{"formula": "cubic cerium boride CeB6", "sg": "Pm-3m", "case": "[111] axis strained uniaxially by -0.5%", "lab value": "unstrained CeB6 (Pm-3m): highest zone-centre phonon 1271 cm⁻¹ (single crystal, 300 K, Raman scattering)", "xc": "PBE", "remark": "without LO-TO splitting", "highest Γ-point phonon frequency [1/cm]": 1304}
{"formula": "tetragonal barium niobium zirconium oxide Ba2NbZrO6", "sg": "P4/mmm", "xc": "SevenNet-0 (machine-learned potential)", "remark": "without LO-TO splitting", "highest Γ-point phonon frequency [1/cm]": 583}
{"formula": "CoPdGe2Si2", "sg": "R-3m", "xc": "SevenNet-l3i5 (machine-learned potential)", "remark": "without LO-TO splitting", "highest Γ-point phonon frequency [1/cm]": 269}
{"formula": "ZrCrCu6", "sg": "Pmm2", "xc": "MACE-MPA-0 (machine-learned potential)", "remark": "without LO-TO splitting", "highest Γ-point phonon frequency [1/cm]": 225}
{"formula": "orthorhombic SnSi3C4", "sg": "Pmm2", "xc": "PBE+D3(BJ)", "remark": "without LO-TO splitting", "highest Γ-point phonon frequency [1/cm]": 857}
{"formula": "tetragonal vanadium niobium oxide VNbO4", "sg": "P-42_1m", "xc": "CHGNet 0.3.0 (machine-learned potential)", "remark": "without LO-TO splitting", "highest Γ-point phonon frequency [1/cm]": 730}
{"formula": "rhombohedral CdSiN2", "sg": "R3m", "case": "biaxial ε∥ = -0.5%, (0001) plane", "xc": "PBEsol", "remark": "without LO-TO splitting", "highest Γ-point phonon frequency [1/cm]": 1068}
{"formula": "wurtzite CdO", "lab value": "CdO (rocksalt, Fm-3m): highest zone-centre phonon 262 cm⁻¹ (infrared measurements)", "xc": "r2SCAN", "remark": "without LO-TO splitting", "highest Γ-point phonon frequency [1/cm]": 439}
{"formula": "trigonal Ge7Si", "sg": "P3m1", "case": "biaxial ε∥ = +1%, (0001) plane", "xc": "PET-MAD-S 1.6 (machine-learned potential)", "remark": "without LO-TO splitting", "highest Γ-point phonon frequency [1/cm]": 385}
{"formula": "TiNiCuAl", "sg": "P4mm", "xc": "PET-OMat-S (machine-learned potential)", "remark": "without LO-TO splitting", "highest Γ-point phonon frequency [1/cm]": 291}
{"formula": "cubic intermetallic LaZn", "sg": "Pm-3m", "xc": "PET-MAD-S 1.6 (machine-learned potential)", "remark": "without LO-TO splitting", "highest Γ-point phonon frequency [1/cm]": 110}
{"formula": "fluorite-type LuH2", "sg": "Fm-3m", "lab value": "highest zone-centre phonon 1200 cm⁻¹ (powder, Raman spectroscopy)", "xc": "PBEsol", "remark": "without LO-TO splitting", "highest Γ-point phonon frequency [1/cm]": 1200}
{"formula": "hexagonal Co6TiSiGe5", "sg": "P6mm", "xc": "SevenNet-l3i5 (machine-learned potential)", "remark": "without LO-TO splitting", "highest Γ-point phonon frequency [1/cm]": 344}
{"formula": "rhombohedral gallium carbide Ga4C", "sg": "R-3m", "xc": "MACE-MPA-0 (machine-learned potential)", "remark": "without LO-TO splitting", "highest Γ-point phonon frequency [1/cm]": 1408}
{"formula": "KNaNb2O6", "sg": "R3m", "xc": "SevenNet-0 (machine-learned potential)", "remark": "without LO-TO splitting", "highest Γ-point phonon frequency [1/cm]": 879}
{"formula": "SrGa2", "sg": "P6/mmm", "case": "-4.5% uniaxial strain along [1-100], other dimensions held", "xc": "PET-MAD-S 1.6 (machine-learned potential)", "remark": "without LO-TO splitting", "highest Γ-point phonon frequency [1/cm]": 260}